Calculations on Pb2Ni2BaO7 (I4/mmm) with HSE06 (remark: not the ground state) yield an E_form of -1.30 eV/atom.
Calculations on GaNiPt2 (P4/mmm) (+4.5% shear strain between [001] and [100]) with SCAN+rVV10 yield an electronic DOS in a window of about ±0.2 eV centered on the Fermi energy of 0.403 states/eV per atom, a mean Fermi velocity ⟨vF⟩ of 3.663 10⁵ m/s, a DOS spin polarization near EF of -48.70 % and a largest atomic spin magnetic moment of 0.764 μB.
With r²SCAN, we obtain for TlRb2NaBr6 (R-3) a volume of 34.6 Å³/atom.
With PBEsol, we obtain for TiSiC2 (P63mc) (on the lattice of HfSiC2) an average distance from each atom to its closest neighbor of 1.983 Å and a mean bond length between the Ti site and its 4 nearest neighbours of 2.078 Å.
With MS1, we obtain for Ta2V2WCr (P4mm) a volume of 14.8 Å³/atom.
Calculations on Zr2Hf3Ir (R-3m) (on the lattice of Zr2Ti3Ir) with PBEsol yield an intrinsic resistivity at 300 K of 34.3 μΩ cm.
With LDA, we obtain for Mn7Pd (Fm-3m) (remark: doubtful: the cells may be in different spin or electronic states, so their differences needn't come from the stated change) a magnetic moment of 0.00 μB per atom.
Calculations on TlScGeI6 (P312) with HSE06 yield a calculated Eg (direct) of 3.135 eV.
Experimentally, unstrained Cu2Sn0.5Si0.5S3 (alloy, Cc) has a band gap of 1.4 eV. With DD-PBE0, we obtain for SnCu4SiS6 (Cm) (-3.6% biaxial strain in the (001) plane, other dimensions held) a calculated Eg (direct) of 1.365 eV.
Calculations on Zr3S4Te2 (P-3m1) (at 3 GPa) with rVV10 yield a calculated bandgap of 0.00 eV.
With PET-OMat-S (machine-learned potential), we obtain for WZrSi (Fmmm) a volume of 16.4 Å³/atom.
Calculations on Ta3TiC2 (P-3m1) with MACE-MPA-0 (machine-learned potential) yield a K0 of 240 GPa.
In the lab, unstrained Zr3N4 (I-43d) shows a volume of 10.94 Å³/atom (diffraction). With PET-OMat-S (machine-learned potential), we obtain for c-Zr3N4 (I-43d) (+1% biaxial strain in the (001) plane) a volume of 11.3 Å³/atom.
With SevenNet-0 (machine-learned potential), we obtain for TlKO2 (P-3m1) a lowest ω_opt(Γ) (< 0 if imaginary) of 55.61 cm-1.
Calculations on LaAu2Cd2 (I4/mmm) with WC yield a volume of 22.8 Å³/atom.
Calculations on Ta2CaO6 (C2/m) with MACE-MPA-0 (machine-learned potential) yield a K0 of 96 GPa.
Calculations on FeCo2In2Ga2 (Fmmm) with HISS yield an electronic DOS in a window of about ±0.4 eV centered on the Fermi energy of 0.264 states/eV per atom, a DOS spin polarization near EF of -2.03 % and a largest atomic spin magnetic moment of 2.940 μB.
Calculations on AgMgCsTe2 (I-4m2) with r²SCAN yield a lowest ω_opt(Γ) (< 0 if imaginary) of 41.99 cm-1, a direction-averaged lattice contribution to the thermal conductivity at 300 K of 0.729 W/m·K, a κL perpendicular to c at 300 K of 0.901 W/m·K, a lattice contribution to the c-axis thermal conductivity at 300 K of 0.385 W/m·K and an average lattice thermal conductivity of the isotopically pure crystal at 300 K of 0.737 W/m·K.
Calculations on RuTaAs (F-43m) with HSE12s yield a calculated bandgap of 1.34 eV.
Calculations on Cu2TlCsBr3Cl (P1) with HSE06 (remark: doubtful: it relaxed to a cell whose proportions differ from the given one's by over 8%) yield a volume of 36.7 Å³/atom.
Calculations on Ga2IrSc (Cmcm) (at 6 GPa) with HSE06 yield a volume of 16.1 Å³/atom.
With HSE06, we obtain for Zn2Cd3Te5 (I-4m2) an a-axis length of 4.508 Å, a cell parameter along the c axis of 32.18 Å, a density ρ of 5.615 g/cm³ and an average distance from each atom to its closest neighbor of 2.743 Å.
Calculations on RuMo5 (P4/mmm) (on the lattice of Ta5Ru) with LDA yield an electronic DOS in a window of about ±0.2 eV centered on the Fermi energy of 1.130 states/eV per atom.
With PBEsol, we obtain for AlGa2AsSe3 (Cm) an elastic Debye temperature θD of 264.6 K.
Calculations on Na2CsAs (R3m) with MS-B86bl yield a volume of 39.2 Å³/atom.
As measured, unstrained Cu2GeS3 (Cc) has a band gap of 1.59 eV (exciton photoluminescence). With r²SCAN, we obtain for monoclinic Cu2GeS3 (Cc) (+0.75% biaxial strain in the (001) plane) a calculated Eg (direct) of 0.391 eV.
With r²SCAN, we obtain for AlGaNbTi (Pmmm) a maximum first-shell bond length around aluminum of 2.861 Å.
Calculations on BaAsSi (P-6m2) with r²SCAN yield a calculated bandgap of 0.00 eV.
Calculations on BeCaF4 (I41/a) (+1.8% shear strain between [110] and [001]) with HSE06 yield a calculated bandgap of 10.34 eV.
With PBEsol, we obtain for Pd3Ga2B (Pmm2) (remark: without LO-TO splitting) an ω_max(Γ) of 430 cm-1.
Calculations on GaAlFe4B4 (C2/m) with SevenNet-l3i5 (machine-learned potential) yield a volume of 9.5 Å³/atom.
As measured, unstrained SrCu2SiS4 (trigonal) has a band gap of 3.4 eV. Calculations on SrCu2SiS4 (I-42m) (+2.4% biaxial strain in the (001) plane) with HISS yield a calculated bandgap of 2.84 eV.